Calculated properties

AlZr2Si (Amm2) was studied in r²SCAN+rVV10, where its mean atomic volume equals 19 Å3/atom.
WYBaCsO6(311) surface (F-43m) was studied in r²SCAN (remark: may be polar), where its surface energy γ equals 1.1 J/m².
Within r²SCAN, IrOs11Si12 (P1) is found to have a ρ of 13.44 g/cm^3, a ΔE vs. competing phases of 34 meV atom⁻¹, a cohesive energy per atom of 6.72 eV/atom and a density of states at the Fermi level of 0.30 per eV per atom.
Within r²SCAN, LiZr4N5 (I4/m) is found to have an absolute reflectance anisotropy between polarizations at 555 nm of 8 points.
Mo2HgSmO8 (P-1) was studied in r²SCAN+rVV10, where its ρ equals 5.91 g/cm^3.
Within r²SCAN, Ac2Te3S2 (C2) is found to have a mean atomic volume of 36 Å3/atom.
SnIn3 (Pm-3m) was studied in r²SCAN+rVV10, where its net magnetization equals 0.0 μ_B/atom.
Within HSE, Sn2BiPb2PTe4 (Cm) is found to have a calculated smallest direct band-gap energy E_g,dir of 0.45 eV.
Within r²SCAN+rVV10, Ag2MgSnTe4 (I-4) is found to have a ΔE_f of -0.3 eV/atom.
As measured, PbTe (Fm-3m) has a volume of 29.18 Å³/atom (diffraction). Within r²SCAN+rVV10, rock-salt PbTe (Fm-3m) is found to have a mean atomic volume of 34 Å3/atom.
Within HSE, RhGa3Zn2O8 (R-3m) is found to have a calculated smallest direct band-gap energy E_g,dir of 3.64 eV.
Ti9AlMg2N12 (R3m) was studied in r²SCAN, where its mean atomic volume equals 10 Å3/atom.
2H-TaNaS2 was studied in r²SCAN, where its mean atomic volume equals 18 Å3/atom.
Mo2CeO8 (P-3m1) was studied in AMSET (on r²SCAN's bands), where its electron mobility in the photodiode equals 0.0 cm²/(V s) and its hole mobility in the photodiode equals 8.0 cm²/(V s).
Within linear response in r²SCAN, Al2Ba3Ge4 (P31m) is found to have an electron-phonon interaction constant λ of 1.09.
Within r²SCAN, Au2Ag3Rb (Cmcm) is found to have a ρ of 9.23 g/cm^3, a ΔE vs. competing phases of 69 meV atom⁻¹, a cohesive energy per atom of 2.78 eV/atom and a density of states at the Fermi level of 0.18 per eV per atom.